GW (G0W0@PBE) run on h-BN-type magnesium monoxide, biaxial ε_∥ = -2.4%, (11-20) plane finished: calculated min. direct gap = 5.648 eV [lab value: unstrained MgO (rocksalt, Fm-3m): band gap 7.5 eV (direct)]
PBE0@PBE run on InGaN2 [P3m1] finished: calculated min. direct gap = 1.914 eV [lab value: In0.5Ga0.5N (alloy, wurtzite, P63mc): band gap 1.75 eV (film, 295 K, optical absorption)]
HSE06 run on calcium magnesium nitride [P-3m1, #164] finished: calculated min. direct gap = 3.080 eV [lab value: band gap 3.2 eV (trigonal P-3m1, powder, 300 K, diffuse reflectance)]
HSE06@PBE run on Cd5Mg3O8 [Pm, #6], at the lattice parameters of Mg3Zn5O8 finished: calculated min. direct gap = 1.998 eV
PBE0 run on GaInSeTe [P3m1, #156] finished: calculated min. direct gap = 1.381 eV
PBEsol run on Mg2H2O3, sheet, +1.5% biaxial strain in its plane finished: calculated min. direct gap = 2.760 eV
PBE run on Mg3CTe [Pm-3m], -1.6% biaxial strain in the (001) plane finished: calculated min. direct gap = 0.633 eV
PBE0@PBE run on ZrSrBaGeO6 [F-43m, #216], at the lattice parameters of BaSrZrSnO6 finished: calculated min. direct gap = 5.663 eV
PBE run on Ga4ZnMgO8 [F-43m, #216], biaxial ε_∥ = +2.4%, (110) plane finished: calculated min. direct gap = 2.357 eV [lab value: unstrained Zn0.5Mg0.5Ga2O4 (alloy, spinel, Fd-3m): optical gap 4.75 eV (single crystal, optical absorption)]
r2SCAN run on Mo2W2S5Se3, two-dimensional crystal finished: calculated min. direct gap = 1.735 eV
HSE06@PBE run on thortveitite-type YPS, biaxially strained by +1.5% in the (100) plane, cell otherwise fixed finished: calculated min. direct gap = 6.595 eV
PBE+D3(BJ) run on Ga2In2SSe3 [P3m1, #156], biaxial ε_∥ = +1.5%, (0001) plane finished: calculated min. direct gap = 0.310 eV
rev-vdW-DF2 run on Mo4Se5S3 [Cm], -1% uniaxial strain along [010] finished: calculated min. direct gap = 1.332 eV
HSE06@PBE run on Ga2CS [R3m], -1% uniaxial strain along [0001] finished: calculated min. direct gap = 2.075 eV
HSE06 run on In3GaP2As2 [Pmm2] finished: calculated min. direct gap = 0.747 eV
PBEsol run on GeSi4 [R3m, #160], biaxial ε_∥ = -1%, (10-10) plane finished: calculated min. direct gap = 1.144 eV